[DFT-PBEsol] AlGaSb₂ (space group P4̄m2), P4̄m2 ordered phase, 22% dissimilar pairs: calculated band gap = 0.6 eV
[DFT-r2SCAN] Co₃Fe₃Ni₂Pt₂ (space group P4mm): density of states within about 0.2 eV of the Fermi energy = 0.611 states/eV per atom, near-E_F spin polarization = -55.99 %, largest atomic spin magnetic moment = 3.021 μB
[DFT-PBEsol] FeS2I (space group C2/m): average volume per atom = 19 A^3/atom
[r2SCAN+SOC] CeLi₃Sb₂ (space group P3̄m1): largest atomic spin magnetic moment = 0.993 μB, maximum absolute m_orb over all atomic sites = 0.206 μB
[SevenNet-l3i5 (machine-learned potential)] Ni₇W (space group Fm3̄m): isotropic shear modulus μ (Hill approximation) = 85.05 GPa, isotropic Young's modulus in the Voigt–Reuss–Hill (VRH) scheme = 226.8 GPa, elastic constant C11 = 287.2 GPa, elastic constant C12 = 197.3 GPa, elastic constant C44 = 130.1 GPa, Voigt-Reuss-Hill Poisson ratio ν_VRH = 0.334
[rSCAN] Se₄WZr (space group Cmm2): density of states within about 0.2 eV of the Fermi energy = 0.445 states/eV per atom
[GFN1-xTB (tight binding)] Si3C4 (space group C2/m), +1.5% shear strain between [100] and [010]: effective mass of electrons = 0.64 m0
[MACE-MPA-0 (machine-learned potential)] Al₈C₂OS₇ (space group Cm), ε_biax = -0.75% in the (010) plane: energy relative to the unstrained structure = 0.712 meV/atom, direction-averaged in-plane stress σ_ip (positive for tension) = -0.808 GPa
[DFT-PBEsol] N₇Nb₄Ti₃ (space group R3̄m), at 1.5 GPa: calculated band gap = 0.0 eV
[DFT-r2SCAN] AlAsIn₃P₃ (space group P3m1): ρ = 4.481 g cm⁻³, ⟨d_NN⟩ = 2.496 Å, cell length a = 4.120 Å, lattice parameter c = 13.59 Å, mean bond length between the Al site and its 4 nearest neighbours = 2.450 Å
[r2SCAN+D3(BJ)] Cl₈OPSb (space group Pnma), at 0.5 GPa (remark: without LO-TO splitting): highest optical phonon frequency at Γ = 1151 cm^-1
[DFT-r2SCAN] Bi₂Sb₂SeTe₅ (space group Cm): calculated band gap = 0.5 eV
[DFT-r2SCAN] NZr₆ (space group P3̄1m): average volume per atom = 21 A^3/atom
[DFT-PBEsol] CoInTaTi (space group P4mm): local orbital moment on the most magnetic species = 0.035 μB
[DFT (LDA)] ε-Ti2N (space group P42/mnm): density of states within about 0.2 eV of the Fermi energy = 0.502 states/eV per atom
[HSE06+D3(BJ)] hexachlorobenzene (C₆Cl₆): calculated smallest valence-to-conduction band gap at the same k-point = 4.347 eV, reciprocal of the direction-averaged inverse hole effective mass = 1.502 m0
[EV93] C₆H₁₂CuN₂O₈ (space group P1̄): largest atomic spin magnetic moment = 0.624 μB
[DFT-PBEsol] AlCo₆Sn₅ (space group Cmmm) (remark: without LO-TO splitting): highest optical phonon frequency at Γ = 267 cm^-1
[DFT-HSE06] Ruddlesden-Popper O₄SnSr₂ (space group I4/mmm), uniaxial strain ∥ [110]: -1%: calculated band gap = 4.6 eV; vs experiment: unstrained O4SnSr2 (Cmce): optical gap = 4.6 eV (roughly, at an unstated temperature, by optical absorption)
[DFT-r2SCAN] RhSnU (space group P6̄2m): calculated band gap = 0.0 eV
[MACE-MPA-0 (machine-learned potential)] Ru₁₁Si₅ (space group Pm3̄m), constrained to the Fe₁₁Si₅ lattice: isotropic shear modulus μ (Hill approximation) = 145.4 GPa, isotropic Young's modulus in the Voigt–Reuss–Hill (VRH) scheme = 401.8 GPa, elastic constant C11 = 648.1 GPa, elastic constant C12 = 525.8 GPa, elastic constant C44 = 256.2 GPa, Voigt-Reuss-Hill Poisson ratio ν_VRH = 0.382
[MACE-MPA-0+D3(BJ) (machine-learned potential)] Al₆As₂NP₃ (space group Pm) (remark: without LO-TO splitting): highest optical phonon frequency at Γ = 595 cm^-1
[DFT-PBEsol] La3Pd4Cd4 (space group Immm): incompressibility = 86 GPa
[HSE06+BSE] Cu₃NbSe₃Te (space group R3m): exciton binding energy (lowest direct state) = 0.335 eV
[DFT-PBEsol] AgBiIn₂Ni₃ (space group Cm): calculated band gap = 0.0 eV
[DFT-r2SCAN] IrSi2 (space group Fm-3m): average volume per atom = 15 A^3/atom
[SevenNet-l3i5 (machine-learned potential)] CoGdPb₅ (space group P4/mmm), ε_biax = +1% in the (001) plane: energy relative to the unstrained structure = 1.033 meV/atom, direction-averaged in-plane stress σ_ip (positive for tension) = 0.596 GPa
[MACE-MPA-0 (machine-learned potential)] Ga₃La₂Ni₄Zn (space group P4̄m2): average volume per atom = 18 A^3/atom
[PET-OMat-S (machine-learned potential)] Cu₄Hg₅Mn (space group P4/mmm): average volume per atom = 17 A^3/atom
[DFT-HSE06] Co₇Fe₂Pt₃ (space group Cm), ε_biax = -3% in the (001) plane, all other strains zero (remark: doubtful: the cells may be in different spin or electronic states, so their differences needn't come from the stated change): density of states within about 0.4 eV of the Fermi energy = 0.356 states/eV per atom, near-E_F spin polarization = -41.91 %, largest atomic spin magnetic moment = 3.314 μB
[DFT-r2SCAN] Co₂HfSi₆TiZr₂ (space group Cm) (remark: doubtful: it includes the strain energy of another functional's geometry): enthalpy of formation = -0.3 eV atom⁻¹
[PET-OMat-S (machine-learned potential)] ScWB2 (space group Amm2): isotropic shear modulus μ (Hill approximation) = 173.1 GPa, isotropic Young's modulus in the Voigt–Reuss–Hill (VRH) scheme = 403.1 GPa, Voigt-Reuss-Hill Poisson ratio ν_VRH = 0.165, speed of sound (longitudinal, polycrystalline) = 6.893 km/s, shear sound speed (polycrystalline) = 4.368 km/s, Debye temperature Θ_D from the average sound velocity = 634.5 K